Calculated properties

## hexagonal ZnO in P63/mmc
DFT (LDA) results
remark: doubtful: it includes the strain energy of another functional's geometry
energy relative to zinc blende: 288.9 meV/atom

## orthorhombic Nb4ZrN5 in Immm
DFT-PBE results
volume: 11 Å³ per atom

## Al2PAs in P3m1, +2% biaxial strain in the (0001) plane
GFN1-xTB (tight binding) results
energy relative to the unstrained structure: 7.652 meV/atom
mean in-plane stress (negative in compression): 2.736 GPa

## tetragonal ordered InP0.25As0.5Sb0.25 in I-42m
DFT (r2SCAN) results
computed band-gap energy: 0.2 eV

## MnFePt6 in P4/mmm
DFT-PBEsol results
mass per unit volume: 18.45 g cm⁻³
nearest-neighbor distance averaged over all atoms: 2.721 angstrom
lattice parameter a: 3.864 angstrom
unit-cell parameter c: 7.724 angstrom
average Pt-site bond length (12 nearest neighbors): 2.732 angstrom

## orthorhombic PbZn2Se3 in Immm
DFT-PBEsol results
N(E) within ~0.2 eV of E_F: 0.161 states/eV per atom

## cubic perovskite PbTiO3, started as Pm-3m
BLYP results
volume: 13 Å³ per atom
measured: PbTiO3 (P4mm): volume 12.66 Å³/atom (90 K, diffraction)

## rutile-type IrO2, +1% biaxial strain in the (110) plane
DFT-PBE results
perpendicular strain ε_⊥ along the (110) normal: -0.513 %

## monoclinic VSnTe4 in P2/m
DFT (LDA) results
N(E) within ~0.4 eV of E_F: 0.689 states/eV per atom
largest on-site spin moment: 0.688 μB

## trigonal Te in P3121
DFT (r2SCAN) results
remark: doubtful: it relaxed to a cell whose proportions differ from the given one's by over 8%
Voigt–Reuss–Hill shear modulus: 10.85 GPa
Young's modulus E in the Hill approximation: 26.51 GPa
elastic tensor component C11: 19.82 GPa
elastic tensor component C12: 5.31 GPa
elastic tensor component C13: 16.52 GPa
measured: shear modulus 16 GPa (trigonal), Young's modulus 41.2 GPa (291 K), C11 32.7 GPa (single crystal, 295 K, sound velocity), C12 8.45 GPa (single crystal), C13 26 GPa

## AlBN2 in R3m, +2% biaxial strain in the (0001) plane, other dimensions held
DFT-PBEsol results
nearest-neighbor distance averaged over all atoms: 1.658 angstrom
d_min(B–first shell): 1.522 angstrom
first-shell B bond distance (max.): 1.522 angstrom

## hexagonal WAs in P63mc
DFT-PBE results
mass per unit volume: 12.24 g cm⁻³
nearest-neighbor distance averaged over all atoms: 2.553 angstrom
lattice parameter a: 3.028 angstrom
unit-cell parameter c: 8.841 angstrom
average As-site bond length (4 nearest neighbors): 2.555 angstrom

## trigonal Li3LaPSb in P3m1
DFT-PBE results
Debye temperature from elastic wave velocities: 336.7 K

## Mn3PdN antiperovskite, spins alternating (111) planes
DFT-PBE results
energy relative to the FM-initialized state: 14.08 meV per Mn atom

## PtNiSi2 in P4mm, +2% uniaxial strain along [100]
DFT-PBEsol results
N(E) within ~0.2 eV of E_F: 0.270 states/eV per atom
average electron speed at the Fermi level: 5.581 10⁵ m/s
energy relative to the unstrained structure: 1.022 meV/atom
uniaxial stress (+ tensile, − compressive): 1.291 GPa

## orthorhombic CrAsO4 in Cmcm
DFT (LDA) results
remark: not the ground state
magnetic moment per atom: 0.5 μB/atom

## monoclinic BiSb in P2/m, +3% shear strain between [001] and [010]
DFT-PBEsol results
nearest-neighbor distance averaged over all atoms: 2.969 angstrom
d_min(Sb–first shell): 2.913 angstrom
first-shell Sb bond distance (max.): 3.505 angstrom

## monoclinic Nb2TiRe in P2/m, +2.4% biaxial strain in the (001) plane, other dimensions held
DFT-PBEsol results
N(E) within ~0.2 eV of E_F: 1.053 states/eV per atom
energy relative to the unstrained structure: 25.75 meV/atom
mean in-plane stress (negative in compression): 10.01 GPa

## Pb4S2SeTe in P2/m, -0.5% biaxial strain in the (001) plane
hybrid DFT (HSE06) results
computed band-gap energy: 0.5 eV

## rhombohedral Ca6MgTl in R-3m, +3% biaxial strain in the (0001) plane
DFT-PBEsol results
N(E) within ~0.2 eV of E_F: 0.870 states/eV per atom
energy relative to the unstrained structure: 9.249 meV/atom
mean in-plane stress (negative in compression): 1.516 GPa

## tetragonal ordered Cd0.2Zn0.8S in I-4m2
Stillinger-Weber (force field) results
Voigt–Reuss–Hill shear modulus: 26.16 GPa
Young's modulus E in the Hill approximation: 70.32 GPa
elastic tensor component C11: 121.0 GPa
elastic tensor component C12: 48.97 GPa
elastic tensor component C13: 58.02 GPa
elastic tensor component C33: 104.0 GPa

## TaWS2Te2 in P-6m2
optB86b-vdW results
N(E) within ~0.2 eV of E_F: 0.616 states/eV per atom

## trigonal WNbS2Te2 in P3m1
r2SCAN+rVV10 results
N(E_F): 0.794 states/eV per atom

## rhombohedral ordered Ta0.5Nb0.5MnRu2 in R-3m, -2% biaxial strain in the (0001) plane
DFT-PBE results
volume: 15 Å³ per atom

## orthorhombic Mg5ZnO6 in Cmmm, at 5 GPa
DFT-PBEsol results
first-shell Zn bond distance (max.): 2.122 angstrom
volumetric strain: -2.812 %

## trigonal Zn6S3SeTe2 in P3m1, +1.6% biaxial strain in the (0001) plane
DFT-PBE results
hole effective mass m_h* harmonically averaged over directions: 0.323 m₀

## tetragonal YSi2NbO8 in I-4m2
hybrid DFT (HSE06) results
computed band-gap energy: 4.1 eV

## orthorhombic ordered GaP0.5As0.5 in Pmn21, -2% biaxial strain in the (001) plane
DFT-PBEsol results
remark: without LO-TO splitting
top zone-centre optical mode: 376 cm^-1

## hexagonal Co2AgTi in P-6m2
SevenNet-0 (machine-learned potential) results
Voigt–Reuss–Hill shear modulus: 35.77 GPa
Young's modulus E in the Hill approximation: 98.83 GPa
elastic tensor component C11: 179.8 GPa
elastic tensor component C12: 132.2 GPa
elastic tensor component C13: 98.93 GPa
elastic tensor component C33: 231.8 GPa

## CoPt2Ni in P3m1
LAK results
N(E) within ~0.2 eV of E_F: 0.840 states/eV per atom
average electron speed at the Fermi level: 4.031 10⁵ m/s
spin polarization near the Fermi level: -58.50 %
largest on-site spin moment: 2.114 μB

## tetragonal zircon BiVO4, +2.4% uniaxial strain along [110]
DFT-PBE results
volume: 15 Å³ per atom
measured: unstrained BiVO4 (I41/amd): volume 14.63 Å³/atom (diffraction)

## rhombohedral AgAlO2 in R3m, at 1.5 GPa
DFT (LDA) results
computed minimum direct energy gap: 1.909 eV